Simulation summary

formula, space group, case, theory, volume [Å³ per atom], observed
Sr2FeO4, I4/mmm, -, r²SCAN, 13, -
NaCrPO4, P-1, -, r2SCAN+U+rVV10, 12, -
MnPdAs, F-43m, -, r²SCAN, 18, -
Ag5Au3Hg4P8, Pmm2, -, r2SCAN+rVV10, 21, -
AgV2S4, C2/m, -, r²SCAN, 20, -
SrCaMn4N4, P-3m1, -, r2SCAN+rVV10, 13, -
Li3AlF6, R3, -, PBE0, 9, -
antiperovskite Sc3PbB, -, -, GGA-PBE, 21, volume 19.75 Å³/atom (diffraction)
NbCoGe, P6_3mc, spin polarization neglected, r²SCAN, 15, -
FePO4 (iron(III) phosphate), Pc, -, r2SCAN+U, 16, FePO4 (P3121): volume 13.73 Å³/atom (diffraction)
RbAg2FeV2O8, P-3, -, r2SCAN+U, 14, -
NiMnO2(OH)2, P2_1/c, -, r²SCAN, 8, -
Fe3(HPO4)2(OH)5·2H2O, P1, -, r2SCAN+U+rVV10, 9, -
KPt2P, P4/nmm, -, r²SCAN, 23, -
Co2FeSb3O12, I4_1md, -, r2SCAN+U, 11, -
RbLiMnO3, P-1, -, r2SCAN+U, 14, -